Computed values

NaBiV2O6 (I4mm) was studied in DFT-r2SCAN, where its maximum atomic magnetic moment μ_max equals 0.69 μ_B, its magnetic polarization J equals 0.00 T and its energy advantage of parallel spin alignment over the best alternative arrangement equals -12 meV per magnetic atom. Within r²SCAN+U, CuF6NaNi (P2_1) is found to have a maximum atomic magnetic moment μ_max of 1.61 μ_B, a magnetic polarization J of 0.00 T and an energy advantage of parallel spin alignment over the best alternative arrangement of -146.3 meV per magnetic atom. CrMnO4 (Cmcm) was studied in r²SCAN+rVV10, where its maximum atomic magnetic moment μ_max equals 3.68 μ_B, its magnetic polarization J equals 0.82 T, its abs(P(E_F)) equals 100 % and its energy advantage of parallel spin alignment over the best alternative arrangement equals 1 meV per magnetic atom. In experiments on Mn0.5Cr0.5O2 (alloy, orthorhombically distorted rutile, CaCl2 type, Pnnm), the saturation moment per atom is 0.107 μB. Gd2O3 (Fddd) was studied in DFT-PBE, where its maximum atomic magnetic moment μ_max equals 6.78 μ_B, its magnetic polarization J equals 0.00 T and its energy advantage of parallel spin alignment over the best alternative arrangement equals -10 meV per magnetic atom. Co4InTi2Tl (R-3m) was studied in DFT-r2SCAN, where its maximum atomic magnetic moment μ_max equals 1.44 μ_B, its magnetic polarization J equals 0.00 T, its abs(P(E_F)) equals 0.0 % and its energy advantage of parallel spin alignment over the best alternative arrangement equals -75 meV per magnetic atom. Within DFT-HSE06, beta-Mn2V2O7 (C2/m) is found to have a maximum atomic magnetic moment μ_max of 4.19 μ_B, a magnetic polarization J of 0.00 T and an energy advantage of parallel spin alignment over the best alternative arrangement of -4 meV per magnetic atom. In experiments on Mn2V2O7 (alpha, triclinic, P-1), the ordered moment is 5.19 μB (single crystal, for Mn, 4 K, single-crystal neutron diffraction refinement). RbFe2O4 (P6322) was studied in r²SCAN+U, where its maximum atomic magnetic moment μ_max equals 3.40 μ_B, its magnetic polarization J equals 0.00 T and its energy advantage of parallel spin alignment over the best alternative arrangement equals -173 meV per magnetic atom. Within DFT-r2SCAN, Co8Fe5Ge3 (Pm-3m) is found to have a maximum atomic magnetic moment μ_max of 3.19 μ_B, a magnetic polarization J of 1.75 T, an abs(P(E_F)) of 64 % and an energy advantage of parallel spin alignment over the best alternative arrangement of 124 meV per magnetic atom. Within DFT-r2SCAN, Pu2C3-type C3Gd2 is found to have a maximum atomic magnetic moment μ_max of 7.02 μ_B, a magnetic polarization J of 0.00 T, an abs(P(E_F)) of 0.0 % and an energy advantage of parallel spin alignment over the best alternative arrangement of -50 meV per magnetic atom. As2Cu5O10 (P-1) was studied in DFT-r2SCAN, where its maximum atomic magnetic moment μ_max equals 0.65 μ_B, its magnetic polarization J equals 0.00 T and its energy advantage of parallel spin alignment over the best alternative arrangement equals -13 meV per magnetic atom. Ru3S2Sn2 (R-3m) was studied in DFT-r2SCAN (remark: the magnetic order is undecided), where its maximum atomic magnetic moment μ_max equals 0.43 μ_B, its magnetic polarization J equals 0.00 T, its abs(P(E_F)) equals 0.0 % and its energy advantage of parallel spin alignment over the best alternative arrangement equals -0.9 meV per magnetic atom. AgRbSe4V2 (R-3m) was studied in DFT-r2SCAN, where its maximum atomic magnetic moment μ_max equals 1.89 μ_B, its magnetic polarization J equals 0.00 T and its energy advantage of parallel spin alignment over the best alternative arrangement equals 0.0 meV per magnetic atom. Within DFT-PBE, Cs2F6FeTl (Fm-3m) is found to have a maximum atomic magnetic moment μ_max of 3.91 μ_B, a magnetic polarization J of 0.00 T and an energy advantage of parallel spin alignment over the best alternative arrangement of -6 meV per magnetic atom. HfMn2Pt3Sb3 (Imm2) was studied in DFT-r2SCAN, where its maximum atomic magnetic moment μ_max equals 4.27 μ_B, its magnetic polarization J equals 0.56 T, its abs(P(E_F)) equals 93 % and its energy advantage of parallel spin alignment over the best alternative arrangement equals 39 meV per magnetic atom. ClO4PU (Cmcm) was studied in r²SCAN+U (remark: the magnetic order is undecided), where its maximum atomic magnetic moment μ_max equals 1.68 μ_B, its magnetic polarization J equals 0.21 T and its energy advantage of parallel spin alignment over the best alternative arrangement equals 0.0 meV per magnetic atom. Within r²SCAN+U, NbO4V (I4_1md) is found to have a maximum atomic magnetic moment μ_max of 1.52 μ_B, a magnetic polarization J of 0.35 T and an energy advantage of parallel spin alignment over the best alternative arrangement of 6 meV per magnetic atom. Zn3FeSe3S (Pmm2) was studied in DFT-HSE06, where its maximum atomic magnetic moment μ_max equals 3.48 μ_B, its magnetic polarization J equals 0.00 T and its energy advantage of parallel spin alignment over the best alternative arrangement equals -103 meV per magnetic atom. O11Ti8 (P1) was studied in r²SCAN+U (remark: the magnetic order is undecided), where its maximum atomic magnetic moment μ_max equals 0.97 μ_B, its magnetic polarization J equals 0.00 T and its energy advantage of parallel spin alignment over the best alternative arrangement equals -73.8 meV per magnetic atom. Within r²SCAN+U+rVV10, Cl4Cs2Fe (Imma) is found to have a maximum atomic magnetic moment μ_max of 3.57 μ_B, a magnetic polarization J of 0.00 T and an energy advantage of parallel spin alignment over the best alternative arrangement of -2 meV per magnetic atom. GdN4NbV (Cmc2_1) was studied in DFT-r2SCAN, where its maximum atomic magnetic moment μ_max equals 6.86 μ_B, its magnetic polarization J equals 0.00 T and its energy advantage of parallel spin alignment over the best alternative arrangement equals -74 meV per magnetic atom. F3KOV (Amm2) was studied in r²SCAN+rVV10, where its maximum atomic magnetic moment μ_max equals 0.73 μ_B, its magnetic polarization J equals 0.00 T and its energy advantage of parallel spin alignment over the best alternative arrangement equals -26 meV per magnetic atom. MnNiS2 (R3m) was studied in r²SCAN+rVV10, where its maximum atomic magnetic moment μ_max equals 3.93 μ_B, its magnetic polarization J equals 0.52 T and its energy advantage of parallel spin alignment over the best alternative arrangement equals 9 meV per magnetic atom. HfLuN (P3m1) was studied in DFT-r2SCAN, where its maximum atomic magnetic moment μ_max equals 0.09 μ_B, its magnetic polarization J equals 0.06 T, its abs(P(E_F)) equals 57 % and its energy advantage of parallel spin alignment over the best alternative arrangement equals 28 meV per magnetic atom. Pu2O2S (P-3m1) was studied in DFT-r2SCAN, where its maximum atomic magnetic moment μ_max equals 4.31 μ_B.